{"compound": "α-NaVO3", "space_group": "C2/c", "method": "optB88-vdW", "volume [Å^3/atom]": 14.0, "expt.": "NaVO3 (Cc): volume = 13.74 Å³/atom (diffraction)"}